crystal; space group; system; theory; remark; calculated band gap Eg [eV]; measured
rhombohedral Zr2Ta3N5 (zirconium tantalum nitride); #166; -; PBE; -; 0.00; -
trigonal Sn4Si4C5Ge3; #156; -2.4% (0001) biaxial strain; rev-vdW-DF2; -; 0.00; -
hexagonal W3Mo5N8 (tungsten molybdenum nitride); #187; -; PBEsol; -; 0.00; -
orthorhombic TiWO5 (titanium tungsten oxide); #31; +0.5% (001) biaxial strain; PBEsol; -; 0.78; -
γ-copper iodide; -; -; PBE+D3; -; 1.53; band gap = 3.12 eV
orthorhombic BC2N; #25; uniaxially strained by +1.5% along [010]; HSE06@PBE; -; 2.91; unstrained BC2N (phase not stated): band gap = 2.0 eV
Y2PN; P4/mmm; -; HSE06; -; 0.00; -
tetragonal lanthanum copper oxyselenide; #129; -; HSE06; -; 2.73; band gap = 2.8 eV (direct)
rhombohedral B2NP; #160; -; HSEsol; -; 1.05; -
trigonal Mo4Se5Te3; #156; -; PBE+D3(BJ); -; 0.40; -
monoclinic BiSb3Se2Te4; #8; -0.8% (001) biaxial strain; HSE06@PBE; doubtful: the step to a band edge, which was taken from another method's bands, may not hold here; 0.00; -
zinc-blende GaAs; F-43m; -; HSE06+D3(BJ); -; 1.39; band gap = 1.4 eV (cubic, 298 K)
monoclinic Hf3ZrSe8 (hafnium zirconium selenide); #12; atomic ordering with P-3m1 symmetry; PBE+D3(BJ); -; 0.18; -
WFeZn2; P4/mmm; -; WC; -; 0.00; -
tetragonal FeCo2CSn; #123; -; PBE; -; 0.00; -
KPbBr3; Pm-3m; at 2 GPa; PBE+D3(BJ); -; 1.22; -
BaSrHfTiO6; Cm; -2% uniaxial strain along [001]; PBE; -; 2.39; -
trigonal InGaN2 (indium gallium nitride); #156; P3m1 site ordering, fraction of unlike pairs = 25%; SCAN; -; 0.49; In0.5Ga0.5N (alloy, wurtzite, P63mc): band gap = 1.75 eV (film, 295 K, optical absorption)
monoclinic ReMoO5 (rhenium molybdenum oxide); #9; under 8 GPa pressure; r2SCAN; -; 0.00; -
Sn3Ge5; P-43m; -; LDA; -; 0.00; -
rock-salt lithium chloride; -; under 3 GPa pressure; PBE0; -; 9.03; LiCl (Fm-3m) at ambient pressure: band gap = 9.4 eV
NaLaRu2O6; P4/mmm; -; optB88-vdW; -; 0.00; -
TiSSe; P3m1; on the lattice of SnSSe; HSE06; -; 0.95; -
CoCuIn2; P-6m2; at 12 GPa; revPBE; -; 0.00; -